Calculated properties

- chalcopyrite MgSiAs₂, +3% biaxial strain in the (001) plane, other dimensions held: B3PW91 theoretical E_g^dir 2.212 eV, elastic strain energy 18.26 meV atom⁻¹, half-trace of the in-plane stress tensor (compression negative) 3.965 GPa [measured: unstrained MgSiAs2 (I-42d): optical gap 1.83 eV (at an unstated temperature)]